Formula  Space group  Case  lab value  Functional  Remark  Result
ordered Hg0.4Zn0.6S  Cm  -  -  PBEsol  -  a-axis length 6.777 angstrom; b-axis lattice constant 3.919 angstrom; c 16.41 angstrom; ρ_calc 5.827 g cm⁻³; average nearest-neighbor distance ⟨dNN⟩ 2.361 angstrom; mean interatomic distance between mercury and its 4 nearest neighbouring atoms 2.509 angstrom
SmCoGa5  P4/mmm  Sn incorporated on the Ga sublattice (3-fold site), 1 in 20  -  PBEsol  not the ground state  a-axis length 4.211 angstrom; c 6.816 angstrom; average bond length at the dopant site (3 nearest neighbors) 2.582 angstrom; ΔV_atom/V_atom 1.560 %
CuGa3P2Se2  P-4m2  -  -  r2SCAN  -  a-axis length 3.885 angstrom; c 11.14 angstrom
Mg9Si5  P63/m  Pb incorporated on the Mg sublattice (4-fold site), 1 in 18  -  r2SCAN  -  a-axis length 7.227 angstrom; c 12.35 angstrom; average bond length at the dopant site (4 nearest neighbors) 2.921 angstrom; ΔV_atom/V_atom 2.352 %
ZrSn2SSe5  Cm  -  -  HSE06+D3  -  a-axis length 14.19 angstrom; b-axis lattice constant 3.782 angstrom; c 9.221 angstrom; ρ_calc 5.307 g cm⁻³; average nearest-neighbor distance ⟨dNN⟩ 2.631 angstrom; interaxial angle β in the conventional cell 107.1 degrees
rhombohedral germanium telluride  -  -  a = 4.173, c = 10.691 Å (300 K, diffraction)  r2SCAN  -  a-axis length 4.186 angstrom
Mg4AuCu  I422  -  -  r2SCAN  -  a-axis length 6.500 angstrom; c 5.355 angstrom
Ta2Mo  P4/nmm  W incorporated on the Mo sublattice, 1 in 8  -  r2SCAN  -  a-axis length 3.231 angstrom; c 9.895 angstrom; average bond length at the dopant site (14 nearest neighbors) 2.973 angstrom; ΔV_atom/V_atom 0.066 %
Cd2HgZn3S6  Pm  -  -  r2SCAN  -  a-axis length 6.898 angstrom; b-axis lattice constant 3.968 angstrom; c 9.834 angstrom; interaxial angle β in the conventional cell 90.12 degrees
Co3Cu2  Cm  Zn incorporated on the Cu sublattice (next to 10 Co and 2 Cu), 1 in 12  -  r2SCAN  -  a-axis length 9.304 angstrom; b-axis lattice constant 2.491 angstrom; c 9.640 angstrom; average bond length at the dopant site (12 nearest neighbors) 2.524 angstrom; ΔV_atom/V_atom 0.428 %
Ba3Ca3As2P4  P-62m  -  -  HSE06  -  a-axis length 8.081 angstrom; c 6.263 angstrom
NbSnS2Se2  P-3m1  -  -  r2SCAN+D3(BJ)  -  a-axis length 3.582 angstrom; c 12.10 angstrom